Compound & Symmetry & Case & Theory & Remark & Result & experimental value \\
\hline
CaBr$_{2}$ (calcium bromide) & - & (001)-cut slab, about 11 Å thick & LAK & - & ionization potential (IP) 6.75 eV & - \\
InP (indium phosphide) & - & - & DFT (PBEsol) & - & bulk modulus K 68 GPa & bulk modulus 71 GPa (from measured elastic constants) \\
NaSn2As2 & R-3m & Ge substituting for As, 1 in 14 & DFT (PBEsol) & doubtful: it includes the strain energy of another functional's geometry & substitution energy 0.92 eV & - \\
SiGe & Pmma & neutral Ge vacancy, 32-atom cell & DFT (PBEsol) & - & average nearest-neighbor outward relaxation at the defect site -0.355 Å; largest host-atom relaxation distance 0.474 Å & - \\
Ta$_{3}$Nb$_{3}$CN$_{5}$ & P4mm, #99 & Se$_{N}$ (site 4 of 5), 5% Se & DFT (PBEsol) & - & density of states within about 0.4 eV of the Fermi energy 0.351 states/eV per atom & - \\
RuO2 & P42/mnm & neutral C interstitial, 24-atom cell, Ru-rich & DFT (r2SCAN) & doubtful & energy of formation 2.99 eV & - \\
Zn$_{2}$SnGeO$_{6}$ & R3, #146 & neutral Zn$_{Ge}$, 40-atom cell & DFT (PBE) & - & M$_{tot}$ per cell 1.997 μ_B; max. atomic spin moment m$_{s}$ 0.144 μ_B & - \\
PtNiGeSi & P4mm, #99 & - & MACE-MPA-0 (machine-learned potential) & without LO-TO splitting & highest phonon wavenumber at q = 0 (without LO–TO splitting) 278 1/cm & - \\
Sr2PdAu3Ge4 & C222 & - & DFT (PBEsol) & - & calculated band gap E$_{g}$ 0.00 eV & - \\
InAlN$_{2}$ (indium aluminum nitride) & I$\bar{4}$2d, #122 & (110)-oriented surface, 10.0 Å film & PBE+rVV10L & - & CBM depth below vacuum 4.36 eV & - \\
ZrTiO$_{4}$ (zirconium titanium oxide) & I$\bar{4}$m2, #119 & - & DFT (PBE) & - & ΔE$_{f}$ -3.20 eV atom⁻¹ & ZrTiO4 (alloy, Pbcn): formation enthalpy -2024 kJ/mol (298.15 K, oxide-melt solution calorimetry) \\
rhombohedral LaGaO3 & R-3c & neutral La vacancy, 30-atom cell, from the pure elements & DFT (PBEsol) & - & energy of formation 12.79 eV & - \\
TiTaGe$_{2}$Si$_{2}$ & F222, #22 & (110)-oriented surface, 8.5 Å film & DFT (PBEsol) & - & surface energy γ 2.34 J/m2 & - \\
In$_{3}$GaGeTe$_{5}$ & C2, #5 & Bi$_{Te}$ (site 5 of 5), 1 in 15 & DFT (PBEsol) & - & density of states within about 0.4 eV of the Fermi energy 0.386 states/eV per atom & - \\
CdAs (cadmium arsenide) & Pbca, #61 & (001)-oriented surface, 12.3 Å film & DFT (PBE) & - & surface energy γ 0.34 J/m2 & - \\
ZrTiSi4 & F222 & (110) surface, 6.4 Å film & optB88-vdW & - & density of states within about 0.2 eV of the Fermi energy 0.527 states/eV per atom & - \\